CuAu-ordered CuInS2 [P-4m2, #115] / r²SCAN / volume: 21.2 Å³/atom; vs experiment: CuInS2 (I-42d): volume 21.22 Å³/atom (diffraction)